When a (110)-oriented surface of Li3In (Fm-3m) (slab thickness = 4.7 Å) is calculated with WC, the workfunction is 3.14 eV.

We ran DFT-PBEsol on a (100)-oriented surface of ReCoB (Pnma) (slab thickness = 5.6 Å) and found that its workfunction is 5.33 eV.

We ran PW91 on a (0001)-oriented surface of CoIr2 (P-3m1) (slab thickness = 19.1 Å) and found that its workfunction is 5.26 eV.

When a sheet of TaIrTe4 (Pmn21) (1 layer) is calculated with r2SCAN+D3(BJ), the workfunction is 4.51 eV.

We ran DFT-PBEsol on a (110)-oriented surface of PtNi3Al4 (P4/mmm) (slab thickness = 6.1 Å) and found that its workfunction is 4.85 eV.

We ran DFT-r2SCAN on the (001) surface of C49 TiSi2 (Cmcm) (5.3 Å film) and found that its workfunction is 4.52 eV. As measured, TiSi2 (Fddd) has a work function of 3.95 eV.

When a sheet of TaWTe2S2 is calculated with DFT-PBEsol, the workfunction is 4.90 eV.

When a (100)-oriented surface of AuCuSn8 (C222) (slab thickness = 6.4 Å) is calculated with DFT-PBEsol, the workfunction is 4.12 eV.

When a (11-20)-oriented surface of Si2CGe (R3m) (slab thickness = 6.9 Å) is calculated with DFT-PBE, the workfunction is 4.46 eV.

When a (100)-oriented surface of Sc3Pb (I4/mmm) (slab thickness = 4.3 Å) is calculated with DFT-PBEsol, the workfunction is 3.28 eV.

When a (001) film of CuAl4 (~12 Å thick ({311} of the parent cubic lattice), outermost Al replaced by Sn) is calculated with PBE+D3(BJ), the workfunction is 4.05 eV.

When substitutional N in a sheet of carbon (with 5.56% nitrogen and +1.5% equibiaxial strain in the sheet plane) is calculated with DFT-HSE06 (remark: doubtful: the k-mesh, or the interpolation on it, may be too coarse), the workfunction is 3.67 eV.

We ran DFT-PBE on the (11-20) surface of WMo6 (R-3) (17.6 Å film) and found that its workfunction is 3.88 eV.

We ran DFT-PBE on a (010)-oriented surface of pyrite-type palladium diselenide (slab thickness = 9.4 Å) and found that its workfunction is 4.81 eV. Experimentally, PdSe2 (puckered pentagonal layered, Pbca) has a work function of 4.88 eV (film, 20 layers, Kelvin probe force microscopy).

We ran DFT-PBEsol on a (100)-oriented surface of AuCu (Pmmn) (slab thickness = 4.2 Å) and found that its workfunction is 4.90 eV.

We ran DFT-PBE on a (0001)-oriented surface of δ-Ni2Al3 (slab thickness = 9.8 Å) and found that its workfunction is 4.04 eV.

We ran DFT-PBEsol on a (100)-oriented surface of Ti2GaSeS2 (C2) (slab thickness = 3.5 Å) and found that its workfunction is 4.08 eV.

When the (100) surface of PbSn (Pmma) (11.8 Å film) is calculated with DFT-PBEsol, the workfunction is 4.23 eV.

We ran revPBE on a (11-20)-oriented surface of InScNBi (P3m1) (slab thickness = 3.6 Å) (remark: doubtful: the cells may differ in a second way, such as a distortion that only some of them made, so their differences needn't come from the stated change) and found that its workfunction is 3.60 eV.

We ran DFT-r2SCAN on a (0001)-oriented surface of hcp gold (P6_3/mmc) (slab thickness = 7.3 Å) and found that its workfunction is 5.30 eV. Experiment gives Au (Fm-3m) a work function of 5.28 eV (contact potential difference).

When a (010)-oriented surface of TiNbGe2 (Cmmm) (slab thickness = 4.7 Å) is calculated with DFT-PBEsol, the workfunction is 3.85 eV.

When the (110) surface of Heusler TiRu2Al (Fm-3m) (8.5 Å film) is calculated with DFT-PBEsol, the workfunction is 4.70 eV.

We ran DFT-PBE on the (100) surface of NbTiO4 (Cmmm) (9.9 Å film) and found that its workfunction is 4.85 eV.

When a (100)-oriented surface of YPt2Si2 (P4/nmm) (slab thickness = 6.3 Å) is calculated with rev-vdW-DF2, the workfunction is 4.61 eV.